Computed values

According to r2SCAN+rVV10, LiLuMgSe3 in R3m has a formation energy of -1.73 eV/atom.
According to hybrid DFT (HSE06), Lu4B2O9 in P21/c, No. 14 has a theoretical band gap of 6.35 eV.
At the DFT (r2SCAN) level, Ba3MnO4 in Fm-3m, No. 225 shows a volume of 19.0 Å³/atom.
At the a learned potential, quasi-harmonic to first order, on a structure that the potential relaxed and DFT didn't level, Sm2GeMoO8 in I-4m2, No. 119 shows a thermal expansion along c at 300 K by a learned potential of 7.6 10⁻⁶/K.
According to DFT (r2SCAN), NdRh6InB2 in Fm-3m, No. 225 (remark: 4f levels left out) has a theoretical band gap of 0.00 eV.
According to DFT (r2SCAN), BaRh2Ge2 in I4/mmm, No. 139 has a shear modulus of 43 GPa and a Young's modulus of 108 GPa.
When ZnAs2 (P21/c) is measured, the volume is 23.29 Å³/atom (diffraction). At the DFT (r2SCAN) level, ZnAs2 in I4122 shows a volume of 21.5 Å³/atom.
At the r2SCAN+U level, BaCrSi2O6 in I4/mmm, No. 139 shows a volume of 14.2 Å³/atom.
According to r2SCAN+rVV10, Y4As2Te3 in P-3m1, No. 164 has a net magnetic moment of 0.00 μB/atom.
At the r2SCAN+U level, Ni2RhTiO6 in R3 shows a formation energy of -1.74 eV/atom.
According to HSEsol, NaAlS2 in R-3m, No. 166 has a theoretical band gap of 3.52 eV.
According to an optimally tuned hybrid (PBE-based, with a spin-orbit correction), LaScSe3 in Pnma, No. 62 has a theoretical excess of the least direct gap over the band gap, by the optimally tuned hybrid of 0.00 eV.
At the DFT (r2SCAN) level, Ni3Fe2Te2O12 in R3 shows a volume of 10.3 Å³/atom.
At the a learned potential, which relaxed it where DFT didn't level, MgMn6Zn2Sn4 in P6/mmm, No. 191 shows a volume, as a learned potential alone relaxes it of 17.46 Å³ per atom, a formation energy, as a learned potential alone relaxes it of -0.029 eV per atom and an energy above rivals, as a learned potential alone relaxes it of 55 meV per atom.
At the DFT (r2SCAN) level, TlGaTe2 in I4/mcm, No. 140 shows a formation energy of -0.46 eV/atom.
According to DFT (r2SCAN), TmCuAs2 in P4/nmm, No. 129 has a density of 8.78 g/cm³, an energy above competing phases of -12 meV/atom and a states at Fermi level of 0.19 per eV per atom.
At the DFT (r2SCAN) level, AcMgZn2 in Fm-3m, No. 225 shows a theoretical band gap of 0.00 eV.
At the hybrid DFT (HSE06) level, Tl5AsS4 in Cm, No. 8 shows a theoretical band gap of 1.22 eV.
According to DFT (r2SCAN), Y2Co2IrB6 in Cmmm has a formation energy of -0.60 eV/atom.
At the DFT (r2SCAN) level, Li2SrGeO4 in I-42m, No. 121 shows a density of 4.22 g/cm³, an energy above competing phases of 6 meV/atom and a cohesive energy of 4.96 eV/atom.
At the DFT-PBE level, Na2TiAs2 in Ibam, No. 72 shows a volume of 26.1 Å³/atom.
At the DFT-PBE level, Th3SiAs2 in P4/nmm shows a density of 8.87 g/cm³, an energy above competing phases of 11 meV/atom, a cohesive energy of 6.04 eV/atom and a states at Fermi level of 0.53 per eV per atom.
According to PBE+MBD-FI, TaI3Br2 in P63/mmc, No. 194 (scheme: MBD-FI, parts: molecules) has a volume in PBE+MBD-FI of 45.02 Å³ per atom and a lattice energy in PBE+MBD-FI of 64.2 kJ/mol.
At the DFT (r2SCAN) level, Cs3PtF in Cmcm, No. 63 shows a theoretical least direct gap of 1.79 eV.